DFT results

Crystal & Space group & Case & Theory & Remark & Result & experiment \\
\hline
BaMn$_{2}$Sb$_{2}$ & I4/mmm, tetragonal & - & B3LYP & - & lattice constant a 4.515 Å; lattice constant c 14.853 Å & a = 4.39, c = 14.28 Å (single crystal, 6 K, single-crystal neutron diffraction) \\
UO$_{2}$ & Fm$\bar{3}$m, cubic & - & BLYP & - & volume 13.9 Å³ per atom & volume 13.63 Å³/atom (diffraction) \\
Ag7AsS6 & P213 & - & HSE06+D3 & - & lattice constant a 10.325 Å & a = 10.475 Å (diffraction) \\
A15 V$_{3}$Si & - & - & vdW-DF3-opt2 & - & energy of formation -0.46 eV per atom & formation enthalpy -150.62 kJ/mol, or -0.39028 eV/atom (298 K) \\
NdB$_{6}$ & Pm$\bar{3}$m, cubic & - & PBE0 & - & energy of formation -0.52 eV per atom & formation enthalpy -0.484 eV per atom (at 298 K) \\
rock-salt CaSe & - & - & vdW-DF3-opt2 & - & isotropic shear modulus 35.8 GPa; isotropic Young's modulus 87.4 GPa; isotropic Poisson's ratio 0.221; elastic constant C11 121 GPa; elastic constant C12 17.6 GPa; elastic constant C13 17.6 GPa & - \\
corundum-type Co$_{4}$Nb$_{2}$O$_{9}$ & - & on the r2SCAN+rVV10 structure & PBEsol+U & on the structure from r²SCAN+rVV10 & electronic permittivity 6.28 & - \\
BaNd$_{2}$CuO$_{5}$ & P4/mbm, tetragonal & - & RPBE & - & lattice constant a 6.831 Å; lattice constant c 5.937 Å & a = 6.695, c = 5.819 Å (diffraction) \\
monoclinic Li$_{2}$ZrO$_{3}$ & C2/c, monoclinic & - & PBE0 & - & calculated band gap 6.35 eV & smallest direct gap 5.5 eV (powder, UV-vis diffuse reflectance) \\
half-Heusler TiCoSb & - & - & rVV10 & - & spin moment of Ti 0.00 μB; spin moment of Co 0.00 μB & - \\
ZnCr$_{2}$O$_{4}$ & Fd$\bar{3}$m, cubic & - & r²SCAN+U & without LO-TO splitting & top optical phonon 687 cm⁻¹ & highest zone-centre phonon 688 cm⁻¹ (cubic spinel, single crystal, 300 K, Raman scattering) \\
Zn$_{3}$As$_{2}$ & P4$_{2}$/nmc, tetragonal & on the r2SCAN structure & CAM-B3LYP & - & calculated band gap 2.76 eV & Zn3As2 (phase not stated): band gap 0.9 eV \\